Calculated properties

* tetragonal VLaO4 (I4_1/amd, #141): GGA-PBEsol (remark: without LO-TO splitting) highest optical phonon frequency at Γ 870 cm-1; vs experiment: VLaO4 (monazite, P21/c): highest zone-centre phonon 881 cm⁻¹ (infrared)
* ordered Mg0.2Cd0.8S0.6Te0.4 (I-4m2, #119): PET-OMat-S (machine-learned potential) G_Hill 15.42 GPa, E_Hill 41.44 GPa, C11 71.09 GPa, C12 24.48 GPa, C13 37.83 GPa, C33 55.22 GPa
* RuCoAl (Cmcm), +1.6% biaxial strain in the (001) plane: r2SCAN+rVV10 V/N 13.1 Å³/atom
* Zr2AuZn (Pmm2): vdW-DF-cx electronic density of states near the Fermi level (within about 0.2 eV) 0.973 states/eV per atom, average v_F 2.787 10⁵ m/s
* Al2Cu2NiRhNb2 (P-4m2, #115): PET-OMat-S (machine-learned potential) lowest zone-center optical phonon frequency (negative if imaginary) 52.80 cm-1
* NiPdLa2Sb2 (P-6m2, #187): HISS+SOC computed E_g 0.00 eV
* LuHBr2 (P6_3/mmc, #194): vdW-DF-C09 m_e* 0.77 m0
* ordered Co5Si0.5Ge0.5 (C2/m, #12): PBEsol+DMFT largest persistent d-electron local moment in the paramagnet 0.650 μB, largest equal-time local magnetic moment of any d shell 1.564 μB, quasiparticle mass enhancement factor m*/m_b 2.053
* InAlAsBi (P222_1, #17): GGA-PBEsol (remark: without LO-TO splitting) highest optical phonon frequency at Γ 315 cm-1
* SiSSe (Cmmm, #65), external pressure of 4 GPa: rev-vdW-DF2 lattice parameter along the a axis 7.547 Å, length of lattice vector b 9.713 Å, lattice parameter c 3.463 Å, crystal density 3.640 g/cm³, mean NN distance 2.188 Å, shortest bond length from Si to its first coordination sphere 2.137 Å; vs experiment: SiSSe (phase not stated) at ambient pressure: density 2.67 g/cm³ (orthorhombic, shock-synthesised, X-ray density)
* ordered In0.5Ga0.5SbP2 (Amm2, #38): WC V/N 20.4 Å³/atom
* Al2CuSeTe3 (P1, #1): r2SCAN meta-GGA bulk modulus 35 GPa
* ordered GaP0.25As0.5Sb0.25 (Pmm2, #25): HSE06 hybrid DFT computed lowest direct bandgap 1.110 eV
* RhKS2 (P-3m1, #164): GGA-PBEsol m_e* 0.43 m0
* Cu2Sc (P6/mmm, #191): r2SCAN-L electronic density of states near the Fermi level (within about 0.2 eV) 0.722 states/eV per atom, average v_F 4.544 10⁵ m/s
* Al2GaN3 (P3m1, #156), external pressure of 1.5 GPa: GGA-PBEsol V/N 10.7 Å³/atom
* delafossite AlCuO2 (R-3m, #166), -1% axial strain in the [0001] direction: rigid-ion Morse (force field) energy relative to the unstrained structure 2.440 meV per atom, uniaxial normal stress (compression negative) -8.028 GPa
* RbK2P (Fm-3m): GGA-PBEsol G_Hill 9.37 GPa, E_Hill 23.83 GPa, C11 23.99 GPa, C12 14.06 GPa, C44 14.31 GPa
* W2AgRh (Pmm2), on the lattice of W2IrRh: GGA-PBEsol intrinsic resistivity at 300 K 22.0 μΩ cm
* AlGa4In2N7 (Imm2, #44): GGA-PBEsol bulk modulus 172 GPa
* Y3LaSe8 (Cm, #8): HSE06 hybrid DFT bulk modulus 60 GPa
* Sr3Bi2Se6 (R-3m), -0.5% uniaxial strain along [1-100]: rVV10 computed E_g 0.59 eV
* Co3Pt6Ni2Pd (P-1): MACE-MPA-0 (machine-learned potential) ΔE_f -0.03 eV atom⁻¹
* AlPtW6 (Pm-3, #200), with the lattice vectors of Nb6PtAl: GGA-PBEsol λ_ep 0.349, electronic MFP λ_e (T = 300 K) 4.696 nm